Calculated properties

DFT (PBE) predicts that ilmenite-type LiAsO3 in R-3 has a volume of 10.0 Å³/atom. Measurements on it find a volume of 9.48 Å³/atom (diffraction). MACE-MPA-0+D3(BJ) (machine-learned potential) gives a (001)-oriented surface of cadmium antimonide CdSb in Pbca, orthorhombic (t_film = 4.3 Å) a surface energy of 0.53 J/m2. DFT (PBEsol) predicts that Ca2TeSe in P4/mmm, tetragonal has a calculated band gap of 1.54 eV. HSE06 hybrid DFT gives the tin carbide SnC in P63mc, hexagonal a calculated widest gap near the Fermi level of 1.662 eV and a calculated gap between filled and empty levels of 1.662 eV. DFT (PBE) gives a (100)-oriented surface of tungsten titanium oxide WTiO4 in Imm2, orthorhombic (t_film = 6.0 Å) a magnetic moment of 0.10 μB/atom. SevenNet-0 (machine-learned potential) gives GeSnSi2O8 in Pmmm a bulk modulus of 236 GPa. DFT (PBE) gives a (11-20)-oriented surface of Pt-Pb compound PtPb in P63/mmc, hexagonal (t_film = 6.5 Å) (remark: doubtful: it includes the strain energy of another functional's geometry) a surface energy of 0.80 J/m2. r2SCAN meta-GGA predicts that an ultrathin sheet of W5S6Se4 in Cm, monoclinic (layer count 1) has an ionization potential of 5.58 eV. PBE+D3(BJ) predicts that an ultrathin sheet of BiSbSTe2 in R3m, rhombohedral (3L) (remark: doubtful) has an ionization potential of 4.08 eV. revPBE gives a (100)-oriented surface of Ru-Ir compound RuIr in C2/m, monoclinic (t_film = 4.4 Å) (remark: doubtful: it includes the strain energy of another functional's geometry) a surface energy of 2.24 J/m2. PBEsol+SOC predicts that TiWAl3Sn in Fdd2 has a density of states within about 0.4 eV of the Fermi level of 0.623 states/eV per atom. LAK gives a sheet of WMoO6 in Pmc21 (1 layer) (remark: doubtful: it includes the strain energy of another functional's geometry) a formation energy of -2.22 eV/atom. MACE-MPA-0+D3(BJ) (machine-learned potential) predicts that Br on the S site in MoWS2Se2 in P-6m2, hexagonal (site fraction 1/8) has a substitution energy of 0.90 eV. DFT (PBE) gives Al(001) (t_film = 8.0 Å) (remark: doubtful) a density of states within about 0.2 eV of the Fermi level of 0.487 states/eV per atom. r2SCAN meta-GGA predicts that a neutral B interstitial in ScZnSi in P-6m2 (36-atom cell, from the pure elements) (remark: doubtful) has a formation energy of 1.39 eV. DFT (PBEsol) gives a sheet of CdI2-type FeBr2 in P-3m1 (3 layers) a work function of 4.93 eV. DFT (PBEsol) predicts that F on the N site in B1 ZrN (site fraction 1/16) has a density of states within about 0.4 eV of the Fermi level of 0.333 states/eV per atom. PET-MAD-S 1.6 (machine-learned potential) predicts that Ge8SnSi in Cm, monoclinic has a volume of 23.7 Å³/atom. SevenNet-0 (machine-learned potential) gives ε-TaN(10-11) in P-62m, hexagonal (t_film = 4.9 Å) a surface energy of 1.41 J/m2. r²SCAN+D3(BJ) gives Al7SnSe6S2 in Cm (middle pair) a calculated widest gap near the Fermi level of 1.192 eV and a calculated gap between filled and empty levels of 0.000 eV. DFT (PBE) predicts that Cd5S3SeTe(11-20) in R3m, rhombohedral (t_film = 4.2 Å) has a calculated band gap of 2.35 eV. optB88-vdW gives Sc on the Zr site in Hf-Zr-Mo compound HfZrMo4 in F-43m, cubic (site fraction 1/4) (remark: doubtful: it includes the strain energy of another functional's geometry) a substitution energy of 0.29 eV. DFT (PBE) gives the (11-20) surface of Pb3Si5 in R3m (10.7 Å film) a density of states within about 0.2 eV of the Fermi level of 0.311 states/eV per atom. PET-OMat-S (machine-learned potential) predicts that the iron gallium nitride Fe3GaN in Pm-3m, cubic has a volume of 10.3 Å³/atom.